Computed values

Within r²SCAN+D3(BJ), a Sn dopant on an As site (SnAs) in Sr₃As₂O₈ (R-3m) (1 out of 4) is found to have a calculated max. energy gap near E_F of 3.606 eV and a calculated gap between the highest occupied and lowest unoccupied levels of 0.000 eV. Measurements on YTaO4 (P2/c) find an optical gap of 5.1 eV (at an unstated temperature, from absorption and luminescence, on a powder). A neutral Y-on-Ta antisite in M'-YTaO4 (P2/c) (24-atom cell) was studied in DFT-PBEsol, where its calculated max. energy gap near E_F equals 3.633 eV and its calculated gap between the highest occupied and lowest unoccupied levels equals 0.156 eV. Within DFT (LDA), a neutral Si vacancy in Ge3Si3N8 (P-6) (28-atom cell) (remark: doubtful: the moment doesn't fit the electron count, so bands are partly filled on this k-mesh) is found to have a calculated max. energy gap near E_F of 2.693 eV and a calculated gap between the highest occupied and lowest unoccupied levels of 0.000 eV. Within DFT-PBEsol, In3Al3AsSb5 (Pmm2) is found to have a calculated max. energy gap near E_F of 0.354 eV and a calculated gap between the highest occupied and lowest unoccupied levels of 0.354 eV. Within DFT-PBEsol, a Fe dopant on a Ga site (FeGa) (site 1 of 3) in AlGa₅N₆ (R3) (10% Fe-doped) is found to have a calculated max. energy gap near E_F of 0.846 eV and a calculated gap between the highest occupied and lowest unoccupied levels of 0.846 eV. Zn₂Cd₃BeS₆ (P3m1) was studied in r²SCANh, where its calculated max. energy gap near E_F equals 2.558 eV and its calculated gap between the highest occupied and lowest unoccupied levels equals 2.558 eV. monoclinic sodium hydroxide was studied in PBE0, where its calculated max. energy gap near E_F equals 5.591 eV and its calculated gap between the highest occupied and lowest unoccupied levels equals 5.591 eV. Within DFT-PBE, matlockite-type BaFCl (P4/nmm) is found to have a calculated max. energy gap near E_F of 5.452 eV and a calculated gap between the highest occupied and lowest unoccupied levels of 5.452 eV. In experiments on undoped InGaO3 (β-Ga2O3 type, C2/m), the band gap is 3.3 eV (approximate). Within DFT-PBE, Zn substituting for Ga in InGaO3 (P63/mmc) (1 in 6) is found to have a calculated max. energy gap near E_F of 1.180 eV and a calculated gap between the highest occupied and lowest unoccupied levels of 0.000 eV. Experimentally, AlAs (cubic, F-43m) has a band gap of 2.16 eV (indirect). wurtzite aluminum arsenide was studied in HSE06@PBE, where its calculated max. energy gap near E_F equals 2.382 eV and its calculated gap between the highest occupied and lowest unoccupied levels equals 2.382 eV. Experimentally, undoped MgF2 (P42/mnm) has an optical gap of 11.8 eV (single crystal). An O dopant on a F site (OF) in tetragonal magnesium fluoride (-2.4% equibiaxial strain parallel to (001), O doping level 25%) was studied in HSE06@PBE, where its calculated max. energy gap near E_F equals 4.025 eV, its calculated gap between the highest occupied and lowest unoccupied levels equals 3.331 eV, its M_tot per cell equals 1 Bohr magnetons and its maximum local spin moment equals 0.508 Bohr magnetons. Within HSE06@PBE, a F dopant on an O site (FO) (site 2 of 2) in ordered Na₀.₅Li₀.₅NbO₃ (R3) (8.33% F-doped) is found to have a calculated max. energy gap near E_F of 3.806 eV, a calculated gap between the highest occupied and lowest unoccupied levels of 1.257 eV, a M_tot per cell of 1 Bohr magnetons and a maximum local spin moment of 0.354 Bohr magnetons.